Calculated properties

Within DFT (PBE), alpha-CoSO$_{4}$ (under biaxial strain of +1.2% in the (100) plane) is found to have a maximum spin magnetic moment on a single atom of 2.513 μB, an elastic strain energy of 0.849 meV per atom and a mean in-plane stress (negative in compression) of 1.098 GPa. In the lab, unstrained CoSO4 (CrVO4 type, Cmcm) shows an ordered moment of 3.3 μB (for Co).
CoTa2O6 [P42/mnm] (spins alternating (001) planes) was studied in revTPSS, where its maximum spin magnetic moment on a single atom equals 2.600 μB.
tetragonal Cr$_{3}$WSr$_{4}$O$_{12}$ [P4/mmm] was studied in DFT (r2SCAN), where its maximum spin magnetic moment on a single atom equals 2.680 μB.
Within DFT (r2SCAN), rhombohedral PtMnBa$_{3}$O$_{6}$ [R$\bar{3}$c] is found to have a maximum spin magnetic moment on a single atom of 4.490 μB.
Within PBE+U, monoclinic VCuO$_{2}$F$_{2}$ [P2$_{1}$/c] is found to have a maximum spin magnetic moment on a single atom of 0.990 μB.
Within DFT (LDA), monoclinic MnCl$_{2}$ [C2/m] (uniaxial strain ε = +2% along [100]) is found to have a maximum spin magnetic moment on a single atom of 4.263 μB.
tetragonal MnCuSb [I$\bar{4}$m2] (biaxially strained by +2% in the (100) plane, cell otherwise fixed) was studied in rev-vdW-DF2, where its maximum spin magnetic moment on a single atom equals 3.933 μB. Measurements on unstrained MnCuSb (cubic, F-43m) find an ordered moment of 3.9 μB (for Mn, 4.2 K).
Within DFT (r2SCAN), orthorhombic Sb$_{2}$V$_{2}$O$_{7}$ [Imma] is found to have a maximum spin magnetic moment on a single atom of 2.680 μB.
CdCl2-type NiCl$_{2}$ was studied in LDA+U, where its maximum spin magnetic moment on a single atom equals 1.608 μB. Experimentally, it has an ordered moment of 2.11 μB (for Ni).
Within DFT (PBEsol), tetragonal MnHgTe$_{2}$ [P$\bar{4}$m2] (under biaxial strain of +1.5% in the (001) plane) is found to have a maximum spin magnetic moment on a single atom of 4.149 μB.
Within DFT (r2SCAN), monoclinic NbTiVO$_{6}$ [Cm] (under biaxial strain of -1.5% in the (001) plane) is found to have a maximum spin magnetic moment on a single atom of 1.713 μB.
monoclinic FeK$_{4}$O$_{3}$ [C2/m] was studied in PBE+U, where its maximum spin magnetic moment on a single atom equals 3.690 μB.
hexagonal GaBiMn$_{2}$O$_{5}$ [P6$_{3}$/mmc] was studied in DFT (r2SCAN), where its maximum spin magnetic moment on a single atom equals 4.500 μB.
orthorhombic FeAuKF$_{5}$ [Imma] was studied in DFT (r2SCAN), where its maximum spin magnetic moment on a single atom equals 4.220 μB.
orthorhombic Os$_{4}$Mn$_{2}$Ta$_{9}$ [Cmm2] was studied in DFT (PBE), where its maximum spin magnetic moment on a single atom equals 1.290 μB.
tetragonal NiMo$_{9}$Si$_{6}$ [I$\bar{4}$2m] was studied in DFT (PBE), where its maximum spin magnetic moment on a single atom equals 0.000 μB.
tetragonal Bi$_{2}$Co$_{2}$BaO [P4/mmm] was studied in HSEsol, where its maximum spin magnetic moment on a single atom equals 2.161 μB.
NiFBr [R3m] was studied in rev-vdW-DF2, where its maximum spin magnetic moment on a single atom equals 1.466 μB.
cubic TiRuSrBaO$_{6}$ [F$\bar{4}$3m] was studied in HSEsol, where its maximum spin magnetic moment on a single atom equals 1.179 μB.
rhombohedral NiK$_{2}$S$_{2}$O$_{6}$ [R$\bar{3}$m] was studied in DFT (r2SCAN), where its maximum spin magnetic moment on a single atom equals 1.710 μB.
orthorhombic Cr$_{4}$FeMgO$_{8}$ [Imm2] (uniaxial strain ε = +0.75% along [100]) was studied in DFT (r2SCAN), where its maximum spin magnetic moment on a single atom equals 3.566 μB.
Li6MnB4O10 [P-1] was studied in PBE+U, where its maximum spin magnetic moment on a single atom equals 4.630 μB.
Within PBE+U, Ag4MnVO6 [C2/c] is found to have a maximum spin magnetic moment on a single atom of 3.930 μB.
tetragonal MoCoLiO$_{4}$ [P4$_{1}$22] was studied in DFT (r2SCAN), where its maximum spin magnetic moment on a single atom equals 2.550 μB.